Computed values

At the HSE level, the (110) surface of MoPt2Cu (P4/mmm) (3.9 Å film) shows a theoretical energy band gap of 0.00 eV.
According to GGA-PBEsol, the (101) surface of MgV2Rh3 (P4/mmm) (10.9 Å film) has a theoretical energy band gap of 0.00 eV.
According to r²SCAN, a monoclinic N2TiZr(0 1 0) slab (C2/m, monoclinic) (film thickness 7.8 Å) has a theoretical energy band gap of 0.00 eV.
According to OFR2, ErPd2Sn (Fm-3m) has a theoretical energy band gap of 0.00 eV. As measured, it has a band gap of 0 eV (a metal, no gap).
According to r2SCAN+D3(BJ), an ultrathin sheet of monoclinic Se4SnZr (P2/m, monoclinic) (1-layer-thick film) has a theoretical energy band gap of 0.00 eV.
At the GGA-PBEsol level, a rhombohedral Mg2Pb3S3Se2(11-20) slab (R-3m, rhombohedral) (film thickness 8.0 Å) shows a theoretical energy band gap of 1.65 eV.
At the HSE level, a (110)-oriented slab of LiNi2Si (slab thickness of about 10 Å) shows a theoretical energy band gap of 0.00 eV.
According to HSE, a monoclinic NbNiPZr(0 1 0) slab (P2_1/m, monoclinic) (film thickness 3.6 Å) has a theoretical energy band gap of 0.00 eV.
At the LDA level, an ultrathin sheet of monoclinic Hf2S3Se3V (Cm, monoclinic) (number of layers: 2) shows a theoretical energy band gap of 0.00 eV.
According to HISS, Au2Ag8In (C2/m) has a theoretical energy band gap of 0.00 eV.
At the HISS level, a trigonal AgCu2In2Ni(11-20) slab (P3m1, trigonal) (film thickness 6.6 Å) shows a theoretical energy band gap of 0.00 eV.
According to HSE, triclinic Ga5Ge6O30Sc7 (P1, triclinic) has a theoretical energy band gap of 5.18 eV.